DFT results

Formula & Space group & System & Functional & Remark & Result & lab value \\
\hline
CuGe2Sb2As & No. 8 & - & HSE06 hybrid DFT & - & volume 26 Å³/atom & - \\
YO2 & P-1 & - & r2SCAN+rVV10+SOC & - & density of states within about 0.2 eV of the Fermi level 0.499 states/eV per atom & - \\
KTlS3 & Cmc21 & - & DFT-LDA & doubtful & mean electronic relative permittivity 7.224; long-wavelength refractive index (mean over directions) 2.688 & - \\
RbTlS5 & No. 8 & - & DFT (PBEsol) & without LO-TO splitting & highest zone-center phonon 476 cm-1 & - \\
ordered Ga0.75Al0.25P0.25As0.75 & No. 25 & -0.75% uniaxial strain along [010] & r2SCAN meta-GGA & - & lowest optical phonon at the zone centre (negative if imaginary) 72.84 cm⁻¹; mean electronic relative permittivity 10.09; long-wavelength refractive index (mean over directions) 3.176 & - \\
Heusler ScCu2In & No. 225 & +2% biaxial strain in the (001) plane, other dimensions held & DFT-LDA & - & density of states within about 0.2 eV of the Fermi level 0.364 states/eV per atom; mean Fermi velocity 5.912 10⁵ m/s; energy relative to the unstrained cell 9.657 meV/atom; mean in-plane stress, positive in tension 4.846 GPa & - \\
LaRhAs & No. 109 & - & DFT (PBEsol) & - & volume 21 Å³/atom & volume 21.84 Å³/atom (diffraction) \\
WMn2Si & No. 225 & - & mBEEF & - & volume 12 Å³/atom & - \\
Lu2N & No. 166 & on the lattice of Sc2N & r2SCAN meta-GGA & without LO-TO splitting & highest zone-center phonon 491 cm-1 & - \\
Ca2NI & No. 194 & +3% biaxial strain in the (10-10) plane, other dimensions held & r2SCAN+D3(BJ)-ATM & - & lowest optical phonon at the zone centre (negative if imaginary) 46.18 cm⁻¹; mean electronic relative permittivity 5.077; long-wavelength refractive index (mean over directions) 2.253 & - \\
YIr3B2 & No. 191 & - & AM05+U & - & density of states within about 0.2 eV of the Fermi level 0.331 states/eV per atom & - \\
PtFe2 & No. 225 & - & SCAN & - & formation energy 0.1 eV/atom & - \\
ordered Ag2Te0.5Se2.5 & No. 87 & - & optB88-vdW & doubtful: it includes the strain energy of another functional's geometry & formation energy 0.0 eV/atom & - \\
HfZr2VN4 & No. 47 & - & DFT (PBEsol) & - & magnetic moment 0.1 μB/atom & - \\
FeAuF6 & No. 148 & on the lattice of RuAuF6 & HSE06 hybrid DFT & doubtful & calculated band gap 2.2 eV & - \\
ordered Zr0.5Ti0.5N & No. 174 & - & PET-MAD-S 1.6 (machine-learned potential) & - & formation energy -1.6 eV/atom & - \\